First-principles data

Compound; Symmetry; System; Method; Calculated direct gap Eg,dir [eV]; lab value
trigonal CdZn2SSe2; P3m1, no. 156; pressure: 1.5 GPa; GW (G0W0@PBE); 2.038; -
wurtzite AlSb; P63mc; -; GW (G0W0@PBE); 1.703; AlSb (zincblende, F-43m): smallest direct gap = 2.3 eV (295 K, critical point E0, electroreflectance)
monoclinic ordered Ge0.5Si0.5O2; C2, no. 5; pressure: 3 GPa; PBE0@PBE; 7.142; -
theta-Al2O3; -; -; HSE06@PBE; 7.021; Al2O3 (α, R-3c): band gap = 8.8 eV (300 K)
6H-SiC; -; -; GFN1-xTB (tight binding); 2.961; SiC (cubic, F-43m): smallest direct gap = 6.0 eV (300 K)
CsYCdSe3; Cmcm; -; DFT (PBE); 2.087; optical gap = 2.54 eV (for light along the 11.1 Å axis, at an unstated temperature, by optical absorption, on a single crystal)
hexagonal Ge2Sb2Te5; P-3m1; -1% uniaxial strain along [1-100]; DFT-LDA; 0.243; unstrained Ge2Sb2Te5 (hexagonal, P-3m1): optical gap = 0.5 eV
Ba3HfTi2O9; Amm2; -; TPSS; 2.812; -
trigonal BaCa2S3; P-3m1, no. 164; keeping the BaSr2S3 lattice; GW (G0W0@PBE); 4.278; -
GaN; -; -; DFT-LDA; 1.974; band gap = 3.4 eV (wurtzite, at Γ)
tetragonal Ca2ScNbO6; P4/mmm, no. 123; keeping the Pb2ScNbO6 lattice; PBE0; 3.495; -
hexagonal ordered Sr0.5Ca0.5O; P-6m2, no. 187; -; hybrid DFT (HSE06); 4.990; -
Mn2HfTiO6; R3; -; PBE+U; 2.027; -
Ge3N4; I-43d; -; PBE0@PBE; 4.081; -
orthorhombic BaCa2Ti3O9; Cmmm, no. 65; -; DFT (PBEsol); 1.984; -
cubic perovskite CsPbBr3; -; +2.4% strain along the [110] axis, no transverse cell relaxation; HSE06@PBE; 2.406; -